According to DFT-HSE06, Ba4Bi2O (I4mm) (lattice fixed to that of Sr4Bi2O) has a computed minimum vertical band gap of 0.733 eV. According to DFT-r2SCAN, YCl (R-3m) (remark: doubtful: a missing or small moment may come from starting with too little spin, or none) has a density of states N(E) averaged over approximately E_F ± 0.2 eV of 1.847 states/eV per atom and a Fermi-surface average of v_F of 0.853 10⁵ m/s. According to DFT-r2SCAN, Ga5P3Se3 (Pmm2) has a hole effective mass (harmonic mean over directions) of 0.626 m₀. According to PET-MAD-S 1.6 (machine-learned potential), Zr2Pt2GeSn (R3m) has an elastic constant C44 of 48.68 GPa, a Poisson's ratio ν_H in the Hill approximation of 0.325, a longitudinal sound velocity v_l (polycrystalline) of 4.471 km/s, a polycrystalline shear wave velocity of 2.275 km/s and a Debye temperature Θ_D from the average sound velocity of 276.7 K. At the DFT (LDA) level, r-BN (R3m) (+1% uniaxial strain along [11-20]) shows a volume of 8.7 Å3/atom. Measurements on unstrained BN (F-43m) find a volume of 5.91 Å³/atom (diffraction). According to DFT-r2SCAN, In3Ga2P3As2 (R3m) has an electron effective mass of 0.06 m₀. At the DFT-PBEsol level, TlSbF6 (C2/m) (remark: without LO-TO splitting) shows a highest optical phonon frequency at Γ of 611 cm⁻¹. At the PET-OMat-S (machine-learned potential) level, Ni3Sn4 (C2/m) (+3.6% shear strain between [010] and [100]) (remark: without LO-TO splitting) shows a highest optical phonon frequency at Γ of 237 cm⁻¹. At the DFT-r2SCAN level, InAlP2 (P-4m2) ((110) biaxial strain, ε = +1.5%) shows a computed minimum vertical band gap of 2.040 eV. Measurements on In0.5Al0.5P (zincblende random alloy, F-43m) find a smallest direct gap of 2.6 eV (film, low-temperature optical absorption). At the DFT-PBEsol level, RhNiAl2 (Fm-3m) (remark: without LO-TO splitting) shows a highest optical phonon frequency at Γ of 335 cm⁻¹. According to DFT-PBEsol, Cr2Mn (Cmcm) has a volume of 10.9 Å3/atom. According to vdW-DF3-opt2, Al4TeSeS2 (R3m) has a hole effective mass (harmonic mean over directions) of 0.306 m₀. At the DFT-r2SCAN level, In2Ga4SbP5 (Cm) shows a mass per unit volume of 4.673 g/cm3, a mean nearest-neighbour distance of 2.421 angstrom, a cell length a of 21.01 angstrom, a unit-cell edge length b of 4.001 angstrom, a c-axis lattice parameter of 6.638 angstrom and an angle β between the conventional lattice vectors a and c of 90.33 degrees. At the DFT-PBEsol level, Ba2CaC3N6 (C2/m) shows a ΔH_f of -0.89 eV per atom. At the MACE-MPA-0 (machine-learned potential) level, Sr2Ni4SiGe3 (Amm2) shows a polycrystalline shear modulus in the Voigt-Reuss-Hill approximation of 36.74 GPa, a VRH Young's modulus of 91.65 GPa, a max. Γ phonon freq. (computed cell) of 296.9 cm⁻¹, a ΔE_mix vs. I4/mmm SrNi2Si2 and I4/mmm SrNi2Ge2 of -5.155 meV atom⁻¹, a Poisson's ratio ν_H in the Hill approximation of 0.247 and a longitudinal sound velocity v_l (polycrystalline) of 4.231 km/s. According to DFT-r2SCAN, W2NiPt (Pmmm) has a ΔH_f of -0.04 eV per atom.